DFT results

## Co2PdPtNi8 [C2/m]
DFT-PBEsol results
remark: doubtful: it relaxed to a cell whose proportions differ from the given one's by over 8%
volume: 11 Å³ per atom

## HfSnO4 [No. 65], (100) plane strained biaxially by -2.25%
PET-MAD-S 1.6 (machine-learned potential) results
volume: 12 Å³ per atom

## Ta2NbRu [No. 123]
DFT-PBEsol results
volume: 16 Å³ per atom

## ordered Si0.2Ge0.8 [No. 160]
MS2 results
volume: 22 Å³ per atom

## MgScCu2 [No. 194]
PET-OMAD-S (machine-learned potential) results
volume: 16 Å³ per atom

## Sr2MnO2Cl2 [No. 139]
r2SCAN+rVV10 results
volume: 18 Å³ per atom

## TiNi2P2 [No. 139]
DFT-PBEsol results
volume: 12 Å³ per atom

## potassium lanthanum sulfide (KLaS2) [No. 166], +3% uniaxial strain parallel to [1-100]
PBEsol+D3 results
volume: 28 Å³ per atom
experiment: unstrained KLaS2 (R-3m): volume 28.79 Å³/atom (300 K, diffraction)

## orthorhombic silver aluminum oxide
DFT-HSE06 results
volume: 13 Å³ per atom
experiment: volume 12.73 Å³/atom (diffraction)

## Ti2ZrAl6 [P6/mmm]
DFT-r2SCAN results
volume: 17 Å³ per atom

## BaSrScNbO6 [No. 8], (001) plane strained biaxially by -0.5%
DFT-r2SCAN results
volume: 13 Å³ per atom

## L10 TiIr
DFT-PBEsol results
volume: 15 Å³ per atom
experiment: volume 15.21 Å³/atom (diffraction)

## Ti2NbC2Si [P63mc]
rSCAN results
volume: 12 Å³ per atom

## Sc2HfIr2 [No. 164]
DFT-r2SCAN results
volume: 20 Å³ per atom

## Ge3Si2C [No. 119], at a pressure of 10 GPa
GFN1-xTB (tight binding) results
volume: 18 Å³ per atom

## wurtzite AlAs [P63mc], -2.4% uniaxial strain along [0001]
SG4 results
volume: 22 Å³ per atom
experiment: unstrained AlAs (F-43m): volume 22.67 Å³/atom (diffraction)

## BeAg2SnTe4 [No. 121]
PET-OMat-S (machine-learned potential) results
volume: 31 Å³ per atom

## InGaNAs [Pmn21]
DFT-r2SCAN results
volume: 19 Å³ per atom

## MgAuZn2Se4 [No. 121], (001) plane strained biaxially by +1.2%
DFT-PBEsol results
volume: 24 Å³ per atom

## V4ZnGeC2 [P-6m2]
DFT (LDA) results
volume: 11 Å³ per atom

## ScS2 [No. 12]
optB88-vdW results
volume: 20 Å³ per atom

## InGa2AlSb4 [No. 111]
DFT-r2SCAN results
volume: 31 Å³ per atom

## ZnCdAlGa3O8 [P-1]
DFT-HSE06 results
volume: 11 Å³ per atom

## La6SbPSe4 [No. 12]
PET-OMat-S (machine-learned potential) results
volume: 29 Å³ per atom